r2SCAN meta-GGA predicts that Rb2Rh3S4 [Fmmm, no. 69] has a volume of 24 Å³/atom.
r²SCAN+rVV10 predicts that LiTlCl4 [P-42c, no. 112] has a volume of 27 Å³/atom.
r2SCAN meta-GGA predicts that NbVPd2 [P4/mmm] has a volume of 15 Å³/atom.
r2SCAN meta-GGA gives V3ZnC2 [P6_3/mmc, no. 194] a volume of 11 Å³/atom.
r²SCAN+U predicts that V3OF5 [C2/m] has a volume of 12 Å³/atom.
As measured, Zr3Ga2 (P4/mbm) has a volume of 19.94 Å³/atom (diffraction). r2SCAN meta-GGA predicts that Zr3Ga2 [P4/mbm] has a volume of 20 Å³/atom.
r2SCAN meta-GGA predicts that YRh2Sn [P6_3/mmc, no. 194] has a volume of 19 Å³/atom.
r²SCAN+rVV10 predicts that K2AgBr4 [P4/mmm, no. 123] has a volume of 33 Å³/atom.